First-principles data

Li2TmScO4 in #166 was studied in r2SCAN (remark: 4f levels left out), where its theoretical bandgap equals 4.6 eV.
Within r²SCAN+U, Cr2F5 in Fmmm is found to have a ρ of 3.13 g/cm³.
Within PBE, cuprokalininite (CuCr2S4) is found to have an E_form of -0.6 eV atom⁻¹.
Within PBE, Na3YBr6 in P-31c is found to have a magnetic moment per atom of 0.0 μ_B/atom.
Ce2NiN3 in #71 was studied in r2SCAN, where its magnetic moment per atom equals 0.0 μ_B/atom.
Within r²SCAN+U, Y2FeSbO7 in #74 is found to have an E_form of -2.8 eV atom⁻¹.
BaMn3CuAs3 in #65 (transition: Néel) was studied in r²SCAN fit to orders, Monte Carlo, where its Néel temperature from energy mapping equals 499 K.
Within r²SCAN+rVV10, AgBi2O2I3 in I4/mmm is found to have an average volume per atom of 26 Å3/atom.
Within PBE, Ba2Ge in #62 is found to have a ρ of 4.88 g/cm³, an energy above the lowest-energy combination of other phases of -44 meV/atom, an E_coh of 3.01 eV atom⁻¹ and a DOS(EF) of 0.02 per eV per atom.
Li2MnSiO4 in #121 was studied in r2SCAN, where its E_form equals -2.5 eV atom⁻¹.
Within r2SCAN, RbFe(CO3)2 in #148 is found to have a ρ of 3.33 g/cm³ and an E_coh of 5.43 eV atom⁻¹.
Within PBE, LuAlB8 in #65 is found to have an average volume per atom of 10 Å3/atom.
When Ca3Fe2Si3O12 (Ia-3d) is measured, the volume is 10.96 Å³/atom (diffraction). Within r2SCAN, andradite (Ca3Fe2Si3O12) is found to have an average volume per atom of 11 Å3/atom.
Within r²SCAN+U, MnGeO3 in #12 is found to have a magnetic moment per atom of 0.0 μ_B/atom.
Within r2SCAN, GdMgIr4 in #216 is found to have a modulus of elasticity in shear of 41 GPa and an elastic modulus (E) of 115 GPa.
RbGeSi2As3 in #36 was studied in r2SCAN, where its modulus of elasticity in shear equals 16 GPa and its elastic modulus (E) equals 40 GPa.
Rb2Mn5S6 in #22 was studied in PBE, where its ρ equals 3.23 g/cm³, its energy above the lowest-energy combination of other phases equals -28 meV/atom and its E_coh equals 3.90 eV atom⁻¹.
1212-type TlSr2YCu2O7 was studied in r2SCAN, where its magnetic moment per atom equals 0.0 μ_B/atom.
CsBaTa2S6 in #8 was studied in r2SCAN, where its average volume per atom equals 26 Å3/atom.
RaLuCuSe3 in #63 was studied in r2SCAN, where its electronic contribution to the dielectric constant from r2SCAN equals 6.63.
Within r2SCAN, CsRbCl2 in #225 is found to have an electronic contribution to the dielectric constant from r2SCAN of 2.68.
Fe3Ni in #127 was studied in r2SCAN, where its magnetic moment per atom equals 2.3 μ_B/atom.
Ca3Al2Te2O12 in P1 was studied in r2SCAN, where its magnetic moment per atom equals 0.0 μ_B/atom.
CaNbVO6 in Cm was studied in r2SCAN, where its ρ equals 3.98 g/cm³, its energy above the lowest-energy combination of other phases equals 29 meV/atom and its E_coh equals 6.31 eV atom⁻¹.
Within r2SCAN, WNiSi in #63 is found to have a ρ of 12.36 g/cm³, an energy above the lowest-energy combination of other phases of -75 meV/atom, an E_coh of 6.18 eV atom⁻¹ and a DOS(EF) of 0.42 per eV per atom.
LiAgI2 in #129 was studied in r2SCAN, where its E_form equals -0.8 eV atom⁻¹.
BaMg2(AsO4)2 in #148 was studied in r2SCAN, where its ρ equals 4.55 g/cm³, its energy above the lowest-energy combination of other phases equals -21 meV/atom and its E_coh equals 4.96 eV atom⁻¹.
Ni9Bi in #139 (double counting: fixed, kelvin: 600) was studied in PBEsol+DMFT at 600 K with a fixed double counting, where its magnetic-ion PDOS normalized to the total DOS at the poorer DMFT gap edge (0 when the gap is absent or determined by a wide band) equals 0.0 %.
Within r2SCAN, Pt3Sb in #221 is found to have a ρ of 17.59 g/cm³, an E_coh of 4.98 eV atom⁻¹ and a DOS(EF) of 1.13 per eV per atom.
BaCdAsF in #129 was studied in r2SCAN, where its theoretical minimum direct band gap equals 1.31 eV.
LiBiSe2 in #164 (compare: structure) was studied in LDA, where its LDA equilibrium volume equals 22.82 Å3/atom and its energy of formation ΔEf (DFT-LDA) equals -0.711 eV atom⁻¹.
Cs2Cu3V2Se8 in #5 was studied in r2SCAN, where its ρ equals 4.61 g/cm³, its energy above the lowest-energy combination of other phases equals 28 meV/atom, its E_coh equals 3.68 eV atom⁻¹ and its DOS(EF) equals 0.52 per eV per atom.